SnYSbS4 [I-4m2] | GGA-PBE | average volume per atom 25.1 Å³/atom
Li2TiSiO5 [P4/nmm] | PET-OMat-S (machine-learned potential) | average volume per atom 10.4 Å³/atom
Cd4Hg2SSe5 [P3m1] | GGA-PBE | average volume per atom 29.6 Å³/atom
PtCoNiSi6 [I4mm] | GGA-PBE | average volume per atom 14.1 Å³/atom
CdAg3 [I4/mmm] | LDA | average volume per atom 16.7 Å³/atom
TaN [P63/mmc] | r²SCAN | average volume per atom 10.7 Å³/atom [measured: volume = 9.89 Å³/atom (diffraction)]
SrCl2 [P42/mnm] | GGA-PBEsol (remark: doubtful: two programs disagree under PBEsol) | average volume per atom 32.6 Å³/atom [measured: SrCl2 (Fm-3m): volume = 28.23 Å³/atom (diffraction)]
Ga5AlP6 [Cm] | GGA-PBE | average volume per atom 20.9 Å³/atom
wurtzite CdS [P63mc], at 3 GPa | Stillinger-Weber (force field) | average volume per atom 23.7 Å³/atom [measured: CdS (P63mc) at ambient pressure: volume = 25.12 Å³/atom (diffraction)]
In2AlAs2Sb [P3m1], 2 GPa | PET-MAD-S 1.6 (machine-learned potential) | average volume per atom 27.6 Å³/atom
Ag3Cu3N2 [P-4m2], +1.5% uniaxial deformation along [110] | PET-OMat-S (machine-learned potential) | average volume per atom 17.0 Å³/atom
InSi2TaO8 [I-4m2] | GGA-PBE | average volume per atom 11.0 Å³/atom
Zn3P2 [Pn-3m] | GGA-PBEsol | average volume per atom 17.7 Å³/atom [measured: Zn3P2 (P42/nmc): volume = 18.59 Å³/atom (diffraction)]
SnC [P63mc] | r²SCAN | average volume per atom 16.1 Å³/atom
ordered Mg0.25Zn0.75O [Pmm2], biaxially strained by -2% in the (001) plane | PET-OMat-S (machine-learned potential) | average volume per atom 12.2 Å³/atom
AgPdGa6 [P4/mmm] | GGA-PBE | average volume per atom 19.0 Å³/atom